Computed values

* ferroelectric LiTaO3 (R3c), +1.2% biaxial strain in the (0001) plane: PBE (remark: without LO-TO splitting) highest zone-center phonon 881 cm-1
* zinc blende GeSi (F4̄3m), (001) biaxial strain, ε = -0.8%: PBEsol (remark: without LO-TO splitting) highest zone-center phonon 411 cm-1 [experiment: Si0.5Ge0.5 (diamond-type random alloy, Fd-3m): highest zone-centre phonon 490 cm⁻¹ (film, 300 K, Raman scattering)]
* Al₃AsP₂ (P3m1), at the lattice parameters of Ga₃P₂As: r2SCAN (remark: without LO-TO splitting) highest zone-center phonon 449 cm-1
* B₂Ge₂Mg (Pnnm): MACE-MPA-0 (machine-learned potential) (remark: without LO-TO splitting) highest zone-center phonon 604 cm-1
* BiIn₂Se₄ (P4/nnc): SevenNet-l3i5 (machine-learned potential) (remark: without LO-TO splitting) highest zone-center phonon 223 cm-1
* GeSnV₂ (P3m1): PBE (remark: without LO-TO splitting) highest zone-center phonon 326 cm-1
* Mo4SSe4Te3 (P3m1), +3% biaxial strain in the (0001) plane: PBE+D3(BJ) (remark: without LO-TO splitting) highest zone-center phonon 382 cm-1
* wurtzite indium nitride (P6₃mc), under uniaxial strain of -0.5% in the [0001] direction: PET-MAD-S 1.6 (machine-learned potential) (remark: without LO-TO splitting) highest zone-center phonon 570 cm-1 [experiment: InN (F-43m): highest zone-centre phonon 457 cm⁻¹ (film, Raman scattering)]
* Mn2NiS2Se (P3m1): PET-OMat-S (machine-learned potential) (remark: without LO-TO splitting) highest zone-center phonon 271 cm-1
* Mo₃S₈W (Cm), under uniaxial strain of +0.5% in the [001] direction: PBE+D3(BJ) (remark: without LO-TO splitting) highest zone-center phonon 467 cm-1
* GeO₄Si (I4₁md), +2% strain along [001], no Poisson relaxation: PET-MAD-S 1.6 (machine-learned potential) (remark: without LO-TO splitting) highest zone-center phonon 877 cm-1
* Mo₂Ni (P3̄m1): EAM (force field) (remark: without LO-TO splitting) highest zone-center phonon 204 cm-1